{"formula": "CrPb", "sg": "P21, monoclinic", "xc": "TM", "remark": "doubtful: it includes the strain energy of another functional's geometry", "energy of formation [eV per atom]": 0.62}
{"formula": "Ni2GeS4", "sg": "Fd-3m, cubic", "case": "(001) biaxial strain, ε = -1.5%", "xc": "r²SCAN", "volume [Å³ per atom]": 16.6}
{"formula": "BaPbSeTe", "sg": "R3m", "xc": "PBEsol", "hole mass (harmonic mean over directions) [m_e]": 0.429}
{"formula": "BaCa4Te3Se2", "sg": "Cm", "case": "+2.4% biaxial strain in the (010) plane, other dimensions held", "xc": "r²SCAN", "remark": "doubtful", "mean electron mass [electron masses]": 0.41}
{"formula": "La2TiN2Se2", "sg": "I4/mmm, tetragonal", "xc": "BLYP", "theoretical smallest direct gap [eV]": 0.334}
{"formula": "MnNi5Ga6", "sg": "Immm, orthorhombic", "case": "(001) biaxial strain, ε = -2%", "xc": "PET-OMat-S (machine-learned potential)", "remark": "not the ground state", "volume [Å³ per atom]": 12.2}
{"formula": "Ca2LaInSi", "sg": "I4mm, tetragonal", "case": "(001) biaxial strain, ε = -0.5%", "xc": "r²SCAN", "strain normal to the (001) plane [%]": 0.275}
{"formula": "InGaAlTe3", "sg": "Cm, monoclinic", "case": "(001) biaxial strain, ε = +1.6%", "xc": "HSE06+D3", "theoretical band gap [eV]": 1.83}
{"formula": "Fe2NiAl2B2", "sg": "Cmmm, orthorhombic", "xc": "SevenNet-l3i5 (machine-learned potential)", "energy of formation [eV per atom]": -0.53}
{"formula": "Li2SnGeSe4", "sg": "Cm, monoclinic", "xc": "PBEsol", "remark": "doubtful", "hole mass (harmonic mean over directions) [m_e]": 0.441}
{"formula": "MoRu5", "sg": "Cmmm, orthorhombic", "case": "(001) biaxial strain, ε = +2%", "xc": "r²SCAN-L", "theoretical band gap [eV]": 0.00}
{"formula": "CsRb3Gd4S8", "sg": "R-3m, rhombohedral", "xc": "MACE-MPA-0 (machine-learned potential)", "shear modulus (Hill average) [GPa]": 23.73, "Young's modulus (Hill average) [GPa]": 59.00, "elastic constant C11 [GPa]": 76.45, "elastic constant C12 [GPa]": 19.93, "elastic constant C13 [GPa]": 20.67, "elastic constant C33 [GPa]": 69.34}
{"formula": "WRu4", "sg": "I4/m", "xc": "PBEsol", "volume [Å³ per atom]": 13.8}
{"formula": "CaAg2PbSSe3", "sg": "P1", "case": "at 0.5 GPa", "xc": "PBEsol", "density of states within about 0.2 eV of the Fermi level [states/eV per atom]": 0.487}
{"formula": "Ir2Sn2SeS", "sg": "Pc, monoclinic", "case": "(010)-plane biaxial strain: +2.4%, cell clamped out of plane", "xc": "r²SCAN", "mean electron mass [electron masses]": 1.75}
{"formula": "LaSn2TaO6", "sg": "R-3, rhombohedral", "xc": "r²SCAN", "theoretical smallest direct gap [eV]": 3.038}
{"formula": "Ba2MnTeO6", "sg": "P4/mmm, tetragonal", "case": "P4/mmm atomic arrangement with 67% mixed pairs", "measured": "Ba2MnTeO6 (Fm-3m): ordered moment = 4.34 μB (for Mn, 2.1 K, neutron powder diffraction)", "xc": "HISS", "density of states within about 0.4 eV of the Fermi level [states/eV per atom]": 0.044, "spin polarisation near the Fermi level [%]": 6.40, "largest spin moment on one atom [μB]": 4.252}
{"formula": "HfNb3N2", "sg": "P4mm", "xc": "PBEsol", "volume [Å³ per atom]": 13.4}
{"formula": "Ti6Ga2S", "sg": "Fm-3m, cubic", "xc": "HSE06", "bulk modulus [GPa]": 127}
{"formula": "Li2TaNbO6", "sg": "R3, rhombohedral", "xc": "r²SCAN", "energy of formation [eV per atom]": -2.87}
{"formula": "RbMg2Zn2As3", "sg": "P-4m2, tetragonal", "xc": "MS2", "theoretical band gap [eV]": 1.07}
{"formula": "Zn3Hg5Se4Te4", "sg": "Cm, monoclinic", "case": "P1 atomic arrangement with 58% mixed pairs", "xc": "Stillinger-Weber (force field)", "energy relative to the Cm order with 58% unlike pairs [meV/atom]": 0.000}
{"formula": "Pb3SiO5", "sg": "I4/mcm, tetragonal", "xc": "r²SCAN", "remark": "doubtful", "hole mass (harmonic mean over directions) [m_e]": 0.679}
{"formula": "Rb2NiBrCl2I", "sg": "Amm2, orthorhombic", "case": "using the Rb2PdBrCl2I cell parameters", "xc": "PBEsol", "remark": "doubtful", "hole mass (harmonic mean over directions) [m_e]": 3.843}
{"formula": "CoPtPdCu", "sg": "F-43m", "xc": "MACE-MPA-0 (machine-learned potential)", "remark": "without LO-TO splitting", "top optical phonon [cm⁻¹]": 187}
{"formula": "H4GeNBr3", "sg": "R3, rhombohedral", "xc": "rev-vdW-DF2", "remark": "doubtful: it relaxed to a cell whose proportions differ from the given one's by over 8%", "mean electron mass [electron masses]": 0.39}
{"formula": "C10H8BCl2N2", "sg": "P-1", "case": "at 1 GPa", "measured": "C10H8BCl2N2 (P-1) at ambient pressure: volume = 11.18 Å³/atom (100 K, diffraction)", "xc": "rVV10", "remark": "doubtful: the cell isn't fully relaxed", "volume [Å³ per atom]": 10.2}
{"formula": "Pb2Si5C", "sg": "P3m1, trigonal", "xc": "r²SCAN", "volume [Å³ per atom]": 21.7}
{"formula": "Mg5Zn2Se3Te4", "sg": "R3m, rhombohedral", "xc": "PET-OMAD-S (machine-learned potential)", "volume [Å³ per atom]": 28.7}
{"formula": "Sc3ZrNi2", "sg": "P4/mmm", "xc": "HSE06", "density of states within about 0.2 eV of the Fermi level [states/eV per atom]": 0.733}
{"formula": "SrPbZn2O2S2", "sg": "P3m1, trigonal", "case": "+1.2% [11-20] uniaxial strain", "xc": "r²SCAN+rVV10", "volume [Å³ per atom]": 19.2}
{"formula": "NbW2Mo4", "sg": "C2/m, monoclinic", "case": "external pressure of 16 GPa", "xc": "r²SCAN", "density of states within about 0.2 eV of the Fermi level [states/eV per atom]": 0.444}